Calculated properties

| crystal | space group | system | experiment | method | remark | result |
|---|---|---|---|---|---|---|
| HfVO4 | P-4m2 | - | - | MACE-MPA-0 (machine-learned potential) | - | lowest optical phonon frequency at Γ (imaginary shown as negative) -170.8 cm^-1 |
| LaPt2Si | #166 | +1% [11-20] uniaxial strain | - | PBEsol | - | lattice parameter a 4.193 Å; cell length c 15.61 Å; density 11.60 g/cm³; mean NN distance 2.647 Å; minimum first-shell coordination distance d_min of La 3.103 Å; distance from lanthanum to the furthest atom in its first coordination sphere 3.563 Å |
| NaYAsBr | #160 | biaxial ε∥ = +2%, (0001) plane | - | PBE | - | total energy per atom referenced to zero strain 5.657 meV/atom; average in-plane stress (tensile positive) 1.512 GPa |
| MgO | Fm-3m | - | Poisson's ratio 0.18 (rock salt, 293 K), longitudinal speed of sound 9.692 km/s, transverse speed of sound 6.046 km/s (rock salt, 298 K, Hill average from single-crystal constants, ultrasonic pulse), Debye temperature 950 K (from elastic constants, approximate value) | PBE+U | - | Poisson's ratio (Voigt–Reuss–Hill average) 0.189; aggregate compressional wave velocity VP 9.427 km/s; shear sound speed (polycrystalline) 5.835 km/s; Debye temperature (elastic) 900.8 K |
| MnFeBr6 | #146 | - | - | rev-vdW-DF2 | - | ΔEf -0.79 eV/atom |
| Te-I | - | biaxial ε∥ = +1%, (0001) plane | unstrained Te (hexagonal, P3121): band gap 0.33 eV | LDA | doubtful: the gap is so narrow that the bands may be crossed or inverted | computed electronic band gap 0.03 eV |
| CoAg2Al5 | P-3m1 | +0.8% uniaxial strain along [0001] | - | PBE | - | V/N 15.7 Å^3/atom |
| Y2Pt2BiSb | R3m | - | - | r²SCAN+rVV10 | - | ΔEf -1.26 eV/atom |
| HgZnSTe | #156 | biaxial ε∥ = +1.5%, (0001) plane | - | revPBE | - | computed electronic band gap 0.00 eV |
| cubic GeTe | - | - | GeTe (distorted rock salt, R3m): band gap 0.6 eV | HSE03 | - | computed electronic band gap 0.65 eV |
| CsAu | #221 | -2.25% [111] uniaxial strain | unstrained CsAu (CsCl type, Pm-3m): density 7.065 g/cm³; unstrained CsAu (Pm-3m): a = 4.258 Å (single crystal, single-crystal structure refinement) | LDA | - | lattice parameter a 4.039 Å; density 8.316 g/cm³; mean NN distance 3.434 Å; minimum first-shell coordination distance d_min of Au 3.434 Å; distance from gold to the furthest atom in its first coordination sphere 3.519 Å; mean strain normal to the load axis 0.489 % |
| LuScTa2O8 | #3 | - | - | PBE | doubtful | me* 1.81 m0 |
| LiCaP | #189 | - | - | r²SCAN+rVV10 | - | mh* (harmonic average over directions) 0.353 m0 |
| PbSi2 | #156 | at the lattice parameters of SnSi2 | - | r2SCAN | - | density of states N(E) averaged over approximately EF ± 0.4 eV 0.239 states/eV per atom |
| eta2-AlCu | #12 | - | - | LDA | - | density of states N(E) averaged over approximately EF ± 0.2 eV 0.203 states/eV per atom |
| In3ScO6 | R32 | - | - | SCAN | doubtful: it includes the strain energy of another functional's geometry | relative energy vs. R3 ordering -0.458 meV/atom |
| bcc K | - | - | shear modulus 1.3 GPa (bcc), Young's modulus 3.4 GPa, C11 3.7 GPa (300 K), C12 3.14 GPa (cubic, single crystal, 295 K) | r2SCAN | - | density of states N(E) averaged over approximately EF ± 0.2 eV 0.693 states/eV per atom; average Fermi velocity 9.139 10⁵ m/s; isotropic shear modulus μ (Hill approximation) 1.32 GPa; Young's modulus (Voigt–Reuss–Hill average) 3.51 GPa; elastic stiffness c11 4.06 GPa; elastic stiffness c12 3.21 GPa |
| TaNb3C3 | #160 | biaxial ε∥ = +1%, (0001) plane | - | PBE | - | lattice parameter a 3.171 Å; cell length c 30.56 Å; density 9.280 g/cm³; mean NN distance 2.208 Å; minimum first-shell coordination distance d_min of Ta 2.155 Å; distance from tantalum to the furthest atom in its first coordination sphere 2.155 Å |
| Mn2IrPd | C2/m | +2% biaxial strain in the (001) plane | - | PBEsol | - | computed electronic band gap 0.00 eV |
| Tl3SbS3 | #160 | - | - | PBE | - | V/N 30.3 Å^3/atom |
| VRuSi | #216 | - | - | PBEsol | - | density of states N(E) averaged over approximately EF ± 0.2 eV 1.607 states/eV per atom; average Fermi velocity 2.240 10⁵ m/s; isotropic shear modulus μ (Hill approximation) 38.15 GPa; Young's modulus (Voigt–Reuss–Hill average) 107.5 GPa; elastic stiffness c11 235.7 GPa; elastic stiffness c12 177.6 GPa |
| Mo3Mn3Pt2 | #187 | +2.4% [1-100] uniaxial strain | - | PBEsol | - | density of states N(E) averaged over approximately EF ± 0.2 eV 0.968 states/eV per atom; total energy per atom referenced to zero strain 6.770 meV/atom; uniaxial stress (tension positive) 6.515 GPa |
| CoNi3Al4 | #123 | - | - | PBEsol | - | density of states N(E) averaged over approximately EF ± 0.2 eV 0.616 states/eV per atom |
| MoReTe4 | P-6m2 | - | - | rSCAN | doubtful: it includes the strain energy of another functional's geometry | ΔEf -0.07 eV/atom |
| ordered In0.5Ga0.5S | - | freestanding sheet, uniaxial ΔL/L0 = -1.5% along the in-plane direction orthogonal to a shortest lattice vector | - | PBEsol | - | total energy per atom referenced to zero strain 1.460 meV/atom; in-plane uniaxial stress (+ tensile, − compressive) -0.973 N/m |
| ordered AlP0.5As0.5 | #160 | biaxial ε∥ = +3.6%, (0001) plane | - | PBEsol | - | total energy per atom referenced to zero strain 28.07 meV/atom; average in-plane stress (tensile positive) 5.527 GPa |
| Zn3SnTe4 | #123 | - | - | revPBE | - | density of states N(E) averaged over approximately EF ± 0.2 eV 0.303 states/eV per atom |
| MnP-type NiSi | Pnma | at 15 GPa | NiSi (Pnma) at ambient pressure: density 5.93 g/cm³; NiSi (Pnma): a = 5.18, b = 3.34, c = 5.62 Å (diffraction, on the paper's own axes) | PBEsol | - | lattice parameter a 4.982 Å; b 3.324 Å; cell length c 5.311 Å; density 6.554 g/cm³; mean NN distance 2.229 Å; minimum first-shell coordination distance d_min of Si 2.229 Å |
| ordered AlSb0.75As0.25 | #215 | - | - | PBEsol | - | B0 57 GPa |
| SnSi4 | Cm | +1.2% biaxial strain in the (001) plane | - | MACE-MPA-0 (machine-learned potential) | - | V/N 23.7 Å^3/atom |
| MoSSe | P-6m2 | at 1 GPa | - | PBE+D3(BJ) | - | relative volume variation -1.824 % |
| TlO4Cl | #216 | biaxial ε∥ = +1.5%, (110) plane | unstrained TlO4Cl (Pnma): density 4.89 g/cm³ (288 to 298 K) | PBE | - | density 4.211 g/cm³; mean NN distance 1.763 Å; minimum first-shell coordination distance d_min of O 1.467 Å; distance from oxygen to the furthest atom in its first coordination sphere 1.469 Å; lattice strain Δd/d0 of the (110) planes -1.384 % |